Calculated properties

r²SCAN+D3 run on BrCu₆I₅ in P3m1 finished: volume per atom = 25 Å^3/atom
r2SCAN meta-GGA run on Sr2YbRuO6 in P21/c finished: volume per atom = 13 Å^3/atom
r2SCAN meta-GGA run on LiSiTh in I4/mmm finished: volume per atom = 23 Å^3/atom
r²SCAN+rVV10 run on RbVI3 in P63/mmc finished: volume per atom = 37 Å^3/atom; vs experiment: RbVI3 (P63cm): volume 37.76 Å³/atom (diffraction)
r²SCAN+rVV10 run on N₄Si₂W in P6₃/mmc finished: volume per atom = 10 Å^3/atom
r²SCAN+U run on LaMnO₆Ru in P312 finished: volume per atom = 13 Å^3/atom
r2SCAN meta-GGA run on EuIrGa3 in I4mm finished: volume per atom = 20 Å^3/atom
r²SCANh run on CoNa₄O₄ in P4̄2₁c finished: volume per atom = 13 Å^3/atom
DFT (PBEsol) run on Cu₂O₅Sr₂ in Ima2 finished: volume per atom = 13 Å^3/atom
DFT (PBE) run on PdRuZr₂ in Fm3̄m finished: volume per atom = 18 Å^3/atom
r²SCAN+U run on F₅MnPd in C2/c finished: volume per atom = 13 Å^3/atom
DFT (PBE) run on IrScSi in Pnma finished: volume per atom = 16 Å^3/atom
r2SCAN meta-GGA run on B₄Li₉Rh₇ in Cmmm finished: volume per atom = 12 Å^3/atom
r2SCAN meta-GGA run on F₆ScZr in R3̄m finished: volume per atom = 17 Å^3/atom
r²SCANh run on ordered MgHf₀.₅Ti₀.₅O₃ in R3 finished: volume per atom = 11 Å^3/atom
r2SCAN meta-GGA run on ordered CoI₀.₅Cl₁.₅ in C2 finished: volume per atom = 30 Å^3/atom
r2SCAN meta-GGA run on PtTiS2 in R-3m finished: volume per atom = 18 Å^3/atom
r2SCAN meta-GGA run on Si7H10 in R3 finished: volume per atom = 18 Å^3/atom
r2SCAN meta-GGA run on CsGeH₃ in P2₁/m finished: volume per atom = 22 Å^3/atom
r²SCAN+U run on As₂F₁₃Mn₂Tl₃ in C2/m finished: volume per atom = 16 Å^3/atom
r²SCAN+U run on LiMnF4 in P21/c finished: volume per atom = 11 Å^3/atom
r²SCAN+rVV10 run on full-Heusler Fe2TaAl in Fm-3m finished: volume per atom = 13 Å^3/atom
r2SCAN meta-GGA run on F₂OTl₂ in Pnma finished: volume per atom = 17 Å^3/atom
r2SCAN meta-GGA run on Ag₄Hf₃Sn₄ in P4̄3m finished: volume per atom = 24 Å^3/atom
r²SCAN+U run on F₅Ni₂ in C2/c finished: volume per atom = 11 Å^3/atom
DFT (PBE) run on CsCu₃S₂ in P3̄m1 finished: volume per atom = 29 Å^3/atom
DFT (PBE) run on BaKO₆Ta₂ in Fm3̄m finished: volume per atom = 14 Å^3/atom
r²SCAN+rVV10 run on BiCaN₂U in Cmcm finished: volume per atom = 20 Å^3/atom
LAK run on Li7P5 in Cm finished: volume per atom = 16 Å^3/atom
DFT (PBE) run on B₂BeIr₅Mg₂ in P4/mbm finished: volume per atom = 12 Å^3/atom
r²SCAN+rVV10 run on cubic F₆K₃Sc finished: volume per atom = 18 Å^3/atom
DFT (PBE) run on MgTeO3 in Pnma finished: volume per atom = 12 Å^3/atom